First-principles data

Co2Ag3 (space group R-3m)
functional: DFT-PBEsol
computed energy band gap: 0.00 eV

W3TaSe6Te2 (space group P-6m2)
functional: DFT-r2SCAN
remark: doubtful: it includes the strain energy of another functional's geometry
E_form: -0.54 eV per atom

In (space group Im-3m)
functional: DFT-PBE
bulk modulus K: 32 GPa
measured: In (tetragonal, I4/mmm): bulk modulus 41.1 GPa (298 K)

NiPd (space group P-3m1), ε_[1-100] = -1.5%, uniaxial
functional: MEAM (force field)
strain energy: 1.923 meV/atom
uniaxial tensile stress (negative in compression): -3.142 GPa

In3YAl2N6 (space group Cm)
functional: PET-OMAD-S (machine-learned potential)
bulk modulus K: 141 GPa

SnGe3 (space group P63mc), ε_[0001] = +1.5%, uniaxial
functional: DFT (LDA)
density of states within about 0.2 eV of the Fermi energy: 0.073 states/eV per atom
strain energy: 2.092 meV/atom
uniaxial tensile stress (negative in compression): 1.776 GPa

Ta2MoVC4 (space group C2/m)
functional: MACE-MPA-0 (machine-learned potential)
bulk modulus K: 344 GPa

inverse perovskite Sc3InN
functional: DFT-PBEsol
density of states at the Fermi level: 0.457 states/eV per atom
Hill-averaged shear modulus G_H: 88.97 GPa
E_VRH: 212.2 GPa
single-crystal elastic constant C11: 234.3 GPa
single-crystal elastic constant C12: 55.45 GPa
single-crystal elastic constant C44: 88.66 GPa

copper indium sulfide (CuInS2) (space group R-3m)
functional: DFT-PBE
mean atomic volume: 18.2 Å³/atom
measured: CuInS2 (I-42d): volume 21.04 Å³/atom (diffraction)

Mg2PH (space group P-6m2), under 6 GPa
functional: DFT-HSE06
computed energy band gap: 1.93 eV

antiperovskite Ti3AlN, ε_[110] = -3%, uniaxial
functional: RPBE
strain energy: 4.894 meV/atom
uniaxial tensile stress (negative in compression): -4.606 GPa

AgCu5Sn2 (space group Pm)
functional: PET-MAD-S 1.6 (machine-learned potential)
lowest optical phonon frequency at Γ (imaginary shown as negative): 70.12 cm-1

Pt3Si3BC (space group Amm2)
functional: DFT-PBE
mean atomic volume: 18.3 Å³/atom

γ′-AlPt3
functional: DFT-PBEsol
bulk modulus K: 254 GPa

InScZnO4 (space group R3m)
functional: DFT-PBEsol
direction-averaged hole mass m_h (harmonic mean): 1.891 m_e

SnTiSe4, free-standing 2D crystal
functional: revPBE
computed energy band gap: 0.00 eV

CuPt-ordered InGaSb2 (space group R3m)
functional: PET-OMat-S (machine-learned potential)
lowest optical phonon frequency at Γ (imaginary shown as negative): 30.47 cm-1

Sn3Si (space group P-4m2), -3% biaxial strain in the (100) plane
functional: GFN1-xTB (tight binding)
strain energy: 13.20 meV/atom
mean in-plane stress (negative in compression): -2.146 GPa

L12 AuCu3 (space group Pm-3m)
functional: rSCAN
density of states within about 0.2 eV of the Fermi energy: 0.251 states/eV per atom
average Fermi velocity: 9.177 10⁵ m/s

Cd2SeTe (space group R-3m), -1.2% uniaxial strain along [0001]
functional: DFT-PBEsol
a-axis lattice constant: 4.109 Å
lattice constant c: 20.19 Å
ρ: 7.278 g/cc
mean nearest-neighbour distance: 2.876 Å
shortest Cd–neighbor distance in the first coordination shell: 2.842 Å
largest Cd–ligand distance in the first coordination shell: 2.978 Å

Li2SnMoO6 (space group R3)
functional: DFT-PBEsol
mean atomic volume: 11.2 Å³/atom

RuCo2PtSi8 (space group R3m), biaxially strained by -1% in the (0001) plane
functional: DFT-PBE
out-of-plane strain normal to (0001): 1.193 %

ScInGaAlO6 (space group R3), -1.5% biaxial strain in the (0001) plane
functional: DFT-PBE
out-of-plane strain normal to (0001): 1.160 %

YAu2Tl (space group Fm-3m), under 0.5 GPa
functional: DFT-PBEsol
mean atomic volume: 20.9 Å³/atom